{"formula": "Co2ThH6", "sg": "P6/mmm, hexagonal", "xc": "r2SCAN meta-GGA", "max. atomic moment [μB]": 0.75, "absolute value of the spin polarization at EF [%]": 0.0}
{"formula": "BeHI", "sg": "Pna21, orthorhombic", "xc": "r2SCAN+rVV10", "mean refractive index change per unit pressure [10⁻³ per GPa]": 44.67, "max. stress optical coefficient (SOC) [per TPa]": 14.43, "highest AO figure of merit for longitudinal acoustic waves [10⁻¹⁵ s³/kg]": 59.62, "highest value of the Brillouin figure n⁷p²/(ρv) [10⁻⁹ m² s/kg]": 871}
{"formula": "Hg2SO3F2", "sg": "P21/m, monoclinic", "xc": "r2SCAN+D4", "ρ [g/cm³]": 5.63}
{"formula": "Al2InY", "sg": "P4/mmm, tetragonal", "xc": "DFT (PBE)", "ρ [g/cm³]": 5.04, "decomposition energy ΔEd (compound minus competing phases) [meV atom⁻¹]": 57, "cohesive energy [eV atom⁻¹]": 3.72, "D(EF) [per eV per atom]": 0.41}
{"formula": "BaKGeP2", "sg": "Fmmm, orthorhombic", "xc": "r2SCAN+rVV10", "ΔHf [eV atom⁻¹]": -0.76}
{"formula": "Ni2SrB2C", "sg": "I4/mmm, tetragonal", "xc": "r2SCAN meta-GGA", "total magnetic moment per atom [μB/atom]": 0.00}
{"formula": "SnRb2As2", "sg": "Ibam, orthorhombic", "xc": "DFT (PBE)", "mean atomic volume [Å3/atom]": 38.0, "experimental value": "volume = 36.15 Å³/atom (diffraction)"}
{"formula": "Ga2Ca2Te", "sg": "R-3m, rhombohedral", "xc": "r2SCAN meta-GGA", "spin polarization P of the electric current (P < 0 for minority spin) [%]": 0.0, "smallest principal plasma frequency [eV]": 1.51, "ωp (maximum over directions) [eV]": 2.74, "product of bulk resistivity and electron mean free path [10⁻¹⁶ Ω m²]": 47.3, "resistivity–mean free path product along the most favorable axis [10⁻¹⁶ Ω m²]": 38.2, "ρ × λ (worst-case axis) [10⁻¹⁶ Ω m²]": 89.9}
{"formula": "TaAu3Te4", "sg": "P-43m, cubic", "xc": "r2SCAN meta-GGA", "total magnetic moment per atom [μB/atom]": 0.00}
{"formula": "In2(NO2)Cl5", "sg": "C2", "xc": "rev-vdW-DF2", "ρ [g/cm³]": 3.09, "decomposition energy ΔEd (compound minus competing phases) [meV atom⁻¹]": 96}
{"formula": "ZrAs2", "sg": "P4/nmm", "xc": "phonons alone in PBEsol, at 300 K", "electron mean free path at 300 K [nm]": 8.1}
{"formula": "Zr4P3Te2", "sg": "R-3m", "xc": "r2SCAN+rVV10", "ρ [g/cm³]": 5.92, "decomposition energy ΔEd (compound minus competing phases) [meV atom⁻¹]": 20, "cohesive energy [eV atom⁻¹]": 5.79, "D(EF) [per eV per atom]": 0.41}